DFT results

Task: estimate the r2SCAN+rVV10 result for NaPb₂Sn₂ (C2/m, #12).
Answer: ΔHf -0.05 eV per atom

As measured, InPb (alloy, Fm-3m) has a formation enthalpy of 2.594 kJ/mol (315 K, liquid tin solution calorimetry).
Q: What does r²SCAN give for InPb (P6̄m2, #187)?
A: The ΔHf is 0.04 eV per atom.

Task: estimate the r²SCAN result for As₄Nb₅Pd₄ (I4/m, #87).
Answer: ΔHf -0.57 eV per atom

Task: estimate the r²SCAN result for Mg4Ru3B5 (C2).
Answer: ΔHf -0.02 eV per atom

Q: What does r²SCAN give for LiNbO₄Rb₂ (P2₁, #4)?
A: The ΔHf is -2.43 eV per atom.

Q: What does r²SCAN give for CaMg2Cd2 (P4/mbm)?
A: The ΔHf is -0.14 eV per atom.

Q: What does PBEsol give for AlGa₂Li (P4/mmm, #123)?
A: The ΔHf is -0.18 eV per atom.

Task: estimate the r²SCAN result for Ge₄In₃Sr₄ (C2/m, #12).
Answer: ΔHf -0.60 eV per atom

Q: What does r²SCAN give for LiPt3Hg2H (P4/mmm)?
A: The ΔHf is -0.20 eV per atom.

Q: What does r2SCAN+rVV10 give for I₃InTl₂ (Cmmm, #65)?
A: The ΔHf is -0.62 eV per atom.

Task: estimate the r2SCAN+rVV10 result for SbAsO3 (Pna21).
Answer: ΔHf -1.37 eV per atom

Q: What does r²SCAN give for CoO₆Sr₂Ta (Fm3̄m, #225)?
A: The ΔHf is -2.83 eV per atom.

Q: What does LDA give for CLuNTa (P4/nmm, #129)?
A: The ΔHf is -1.39 eV per atom.

Task: estimate the r2SCAN+rVV10 result for Sr3SnTe4 (Fmm2).
Answer: ΔHf -1.58 eV per atom

Task: estimate the r2SCAN+rVV10 result for Bi3SbBrCl3 (C2/m).
Answer: ΔHf -0.72 eV per atom

Task: estimate the r²SCAN result for LiO₄Tc (Cmcm, #63).
Answer: ΔHf -1.79 eV per atom

Q: What does r2SCAN+rVV10 give for ordered Ta₀.₅Nb₀.₅Cl₄ (C2, #5)?
A: The ΔHf is -1.63 eV per atom.

Q: What does r²SCAN give for Cu₃K₂NaP₂ (R3̄m, #166)?
A: The ΔHf is -0.35 eV per atom.

Task: estimate the HSE06 result for Be₂CaN₂ (P3̄m1, #164).
Answer: ΔHf -1.06 eV per atom

Q: What does r²SCAN give for In₃LuY₃Zr (P6̄c2, #188)?
A: The ΔHf is -0.48 eV per atom.

Q: What does r2SCAN+rVV10 give for Au₄K₃Zn₅ (Cm, #8)?
A: The ΔHf is -0.20 eV per atom.

Q: What does r²SCAN give for BaH₆IrNa (F4̄3m, #216)?
A: The ΔHf is -0.62 eV per atom.

Task: estimate the r2SCAN+rVV10 result for ordered Ba₀.₅Ca₀.₅I₂ (P2/c, #13).
Answer: ΔHf -1.93 eV per atom

Q: What does HSE06 give for AlCuHgS₃ (Pmm2, #25)?
A: The ΔHf is -0.69 eV per atom.